First-principles data

When Y4AsPSe3 in P-6m2 is calculated with GGA-PBEsol (remark: doubtful: the cell and its end members may not have kept one structure), the ΔE_mix vs. P6̄m2 Y₄As₂Se₃ and P6̄m2 Y₄P₂Se₃ is -5.546 meV per atom. We ran LDA on a 2D slab of ordered MnSe₀.₇₅Te₀.₂₅ in Amm2 (1L) and found that its mean density of states in a window of roughly ±0.2 eV centred on E_F is 0.515 states/eV per atom, its spin polarization near E_F is 47.01 % and its largest local magnetic moment (spin contribution) is 1.705 Bohr magnetons. We ran r2SCAN+D3(BJ)-ATM on P at the C position (PC) (site 2 of 6) in C₂SiTi in P3m1 (1 out of 24) and found that its net μ_spin per cell is 1 Bohr magnetons and its largest local magnetic moment (spin contribution) is 0.115 Bohr magnetons. We ran PBE+D3(BJ) on ordered GaTe₀.₂₅Se₀.₇₅ in Cm and found that its enthalpy of formation is -0.48 eV/atom. When the (010) face of CdNa in Pmmn (10.5 Å slab) is calculated with GGA-PBEsol, the work function is 2.91 eV. We ran GGA-PBEsol on a neutral vacancy on the Ge sublattice (VGe) (site 2 of 2) in ordered Ge₁.₅Si₁.₅N₄ in C2 (28-atom supercell, referenced to the pure elements) and found that its formation energy E_f is 8.44 eV. When B₂Ca₃N₆Zn₃ in I4mm is calculated with GGA-PBEsol (remark: doubtful: it includes the strain energy of another functional's geometry), the enthalpy of formation is -0.79 eV/atom. We ran GGA-PBEsol on the (110) surface of rock-salt BaS in Fm-3m (6.7 Å film) and found that its ionization potential (IP) is 3.50 eV. Experiment gives BaS (cubic, Fm-3m) an ionisation energy of 4.9 eV (298 K, photoelectric threshold). We ran GGA-PBE on the (10-10) surface of wurtzite MgTe in P63mc (4.0 Å film) and found that its mean distance to the closest neighbouring atom is 2.740 Å, its geometric slab thickness excluding atomic radii is 1.971 Å and its minimum interatomic distance is 2.740 Å. We ran PBE+rVV10L on AsFeMn in P6̄2m and found that its magnetic moment per atom is 1.49 μB per atom. We ran LDA on the (001) surface of Al4SiO8 in C2/m (22.1 Å film) (remark: doubtful: it includes the strain energy of another functional's geometry) and found that its surface energy σ is 2.43 J m⁻². When Co₂NiPt in Cmmm is calculated with GGA-PBEsol, the volume per atom is 11.8 Å^3/atom. We ran PET-OMat-S+D3(BJ) (machine-learned potential) on Ga at the Sn position (GaSn) (site 1 of 3) in S₃Se₅Sn₃Ti in P3m1 (1 out of 9) and found that its substitution energy is 0.45 eV. We ran GGA-PBEsol on In at the Zn position (InZn) in zinc-blende SZn (1 out of 16) and found that its lattice parameter a is 5.412 Å, its average bond length at the dopant site (4 nearest neighbors) is 2.598 Å and its ΔV/V (per-atom volumes) is 2.854 %. When the (001) surface of KI in Fm-3m (7.0 Å film) is calculated with SCAN, the E_vac − E_CBM is 1.27 eV. In experiments on KI (Fm-3m), the electron affinity is 1.1 eV. When P substituting for Ge (site 4 of 4) in Ge2Si5 in Imm2 (1 in 8) is calculated with GGA-PBEsol, the substitution energy is 0.14 eV. When ordered Cd₀.₇₅Hg₀.₂₅Te in P4̄3m is calculated with LDA, the bulk modulus B is 47 GPa. When ordered Ge₀.₄Si₀.₆ in C2/m is calculated with r²SCAN, the lattice parameter a is 6.774 Å, the lattice parameter b is 3.910 Å and the lattice constant c is 16.12 Å. We ran SevenNet-l3i5 (machine-learned potential) on the (110) surface of PdAu in P4/nmm (8.1 Å film) and found that its surface energy σ is 1.08 J m⁻². We ran r2SCAN+rVV10 on a sheet of Sn2SSe in P21/m (1 layer) and found that its calculated bandgap is 1.19 eV. We ran PET-OMAD-S (machine-learned potential) on As₂Cu₅P₂Pd in Fmm2 and found that its enthalpy of formation is 0.06 eV/atom. We ran HSE06@PBE on the (001) face of MgO₆Ta₂ in P4₂/mnm (9.2 Å slab) and found that its calculated direct gap E_g,dir is 4.595 eV. Experimentally, MgO6Ta2 (P42/mnm) has an optical gap of 4.28 eV (at an unstated temperature, from the absorption edge in transmission, on a single crystal). We ran rSCAN on a 2D slab of MoNbSe₄ in Pmma (layer count 2) and found that its mean density of states in a window of roughly ±0.2 eV centred on E_F is 0.620 states/eV per atom. We ran HSE on neutral F at an interstitial site (Fᵢ) in AlGe₂SbTe₅ in P3m1 (36-atom supercell) (remark: doubtful) and found that its net μ_spin per cell is 0.494 Bohr magnetons and its largest local magnetic moment (spin contribution) is 0.047 Bohr magnetons. When Ag at the Sn position (AgSn) in SnTe₂Zn in Pm (25% Ag doping) is calculated with GGA-PBE, the lattice parameter a is 4.431 Å, the lattice parameter b is 4.321 Å, the lattice constant c is 6.725 Å, the average bond length at the dopant site (8 nearest neighbors) is 3.355 Å and the ΔV/V (per-atom volumes) is -5.494 %. We ran GGA-PBE on the (001) face of CrB-type SiSr (10.1 Å slab) (remark: doubtful) and found that its mean density of states in a window of roughly ±0.2 eV centred on E_F is 0.330 states/eV per atom. When the (001) surface of VW2 in Fmmm (13.0 Å film) is calculated with GGA-PBEsol, the surface energy σ is 3.29 J m⁻². We ran GGA-PBE on LaO₈Si₂Ta in I4̄m2 (remark: doubtful) and found that its direction-averaged hole mass m_h (harmonic mean) is 1.288 mₑ. When FHNa₂ in P4/mmm is calculated with GGA-PBEsol, the enthalpy of formation is -1.46 eV/atom. When rutile SnO2 in P42/mnm is calculated with LDA (remark: doubtful: it includes the strain energy of another functional's geometry), the enthalpy of formation is -2.03 eV/atom. Measurements on it find a formation enthalpy of -138.8 kcal/mol (rutile). We ran RPBE on Cr₂GaNb in Ama2 and found that its mean density of states in a window of roughly ±0.4 eV centred on E_F is 0.861 states/eV per atom. We ran HSE on ordered Mg₀.₅Cd₀.₅Te in R3m and found that its calculated direct gap E_g,dir is 2.208 eV.